With HSE06, we obtain for the (10-10) surface of BaCaF2 (R-3m) (6.3 Å film) a calculated band gap of 0.00 eV.

Calculations on a neutral Cu vacancy defect in NiCu (P63/mmc) (Cu-rich case, periodic cell with 36 atoms) with HSE06 (remark: doubtful: it includes the strain energy of another functional's geometry) yield a defect formation energy of 1.04 eV.

With r²SCAN, we obtain for a neutral Cu-on-Zn antisite in Ti3CuZn2 (P4/mmm) (24-site supercell) a mean outward shift of the defect site's first shell of neighbours of -0.013 Å and a largest shift of a host atom of 0.022 Å.

With HSE06, we obtain for Al replacing Ge in TiMoSiGe (Pmm2) (substitution level 1/8) a density of states within about 0.4 eV of the Fermi level of 0.422 states/eV per atom.

Calculations on a (0001)-oriented rhombohedral NdOF surface (R-3m) (slab thickness = 6.5 Å) with LDA (VWN) (remark: doubtful: it includes the strain energy of another functional's geometry) yield a surface energy of 1.22 J/m².

With PBEsol, we obtain for Pd8Cu2In (C2/m) a bulk modulus of 185 GPa.

With r²SCAN, we obtain for Cr replacing vanadium in D022 VAl3 (I4/mmm) (substitution level 1/9) a lattice constant a of 3.749 Å, a lattice constant c of 8.219 Å, a mean distance from the doped site to its 12 nearest neighbours of 2.734 Å and a change in volume per atom of -0.028 %.

Calculations on β-Si3N4 (P63/m) with HSE06 yield a volume of 10.3 Å³ per atom. Experiment gives Si3N4 (P63/m) a volume of 10.40 Å³/atom (295 K, diffraction).

Calculations on Zn replacing As (3-fold site) in Ca3Cu2Mn2As4 (P-3m1) (substitution level 1/12) with PBEsol+DMFT yield a largest lasting moment of a d shell in the paramagnet of 3.836 μB and a largest instantaneous moment of a d shell of 3.938 μB.

With r²SCAN, we obtain for FrNa2P (Pmmn) an energy of formation of -0.39 eV per atom.

Calculations on a (110)-oriented Ag2SnTiS4 surface (Pmn21) (slab thickness = 10.5 Å) with PBEsol yield an electron affinity of 4.20 eV.

With r2SCAN+D3(BJ), we obtain for LuSbI6 (C2) a lattice constant a of 7.453 Å, a lattice constant b of 12.91 Å and a lattice constant c of 7.392 Å.